Computed values

Crystal & Space group & System & Method & Result & measured \\
\hline
trigonal ZrSn3Se8 & P-3m1, #164 & under uniaxial strain of +1.5% in the [1-100] direction & SevenNet-l3i5+D3(BJ) (machine-learned potential) & atomic volume 26.0 Å³ per atom & - \\
ZrGeO4 & I-4m2 & - & PBEsol+U & Voigt–Reuss–Hill shear modulus 49.40 GPa; Hill Young's modulus E_H 135.2 GPa; C11 297.7 GPa; C12 91.39 GPa; C13 130.2 GPa & - \\
B2 FeCo & - & - & PBEsol & magnetic moment per atom 2.24 μ_B/atom & saturation moment per atom = 2.5 μB (ordered CsCl type, 298 K, atomically ordered, approximate value) \\
L11 CoPt & - & ferromagnetic (0001) sheets with alternating magnetization & PBE & magnetic moment per atom 0.00 μ_B/atom & CoPt (P4/mmm): net moment = 1.2 μB/atom \\
monoclinic In4GaSb5 & Cm, #8 & +1.2% biaxial strain parallel to (001) & PBE & unit-cell parameter a 15.54 Å; lattice parameter b 4.702 Å; unit-cell parameter c 11.32 Å; volumetric mass density 5.301 g cm⁻³; mean nearest-neighbor separation 2.815 Å; distance from indium to the closest atom in its first coordination shell 2.871 Å & - \\
Hf2ZrTiN4 & P2/m & +2% biaxial strain in the (100) plane & PBEsol & atomic volume 11.3 Å³ per atom & - \\
orthorhombic GaIn7N8 & Pmm2, #25 & - & SevenNet-0 (machine-learned potential) & bulk modulus K 118 GPa & - \\
trigonal CdZn3S4 & P3m1, #156 & - & PBE & formation enthalpy -0.74 eV atom⁻¹ & - \\